r2SCAN+rVV10 predicts that hexagonal NaBaP (sodium barium phosphide) in P6₃/mmc has a volume of 28 Å³ per atom. In experiments on NaBaP (P-62m), the volume is 28.37 Å³/atom (diffraction).

r2SCAN+U predicts that monoclinic Li₂CuCoO₄ (lithium copper cobalt oxide) in P2/m has a volume of 8 Å³ per atom.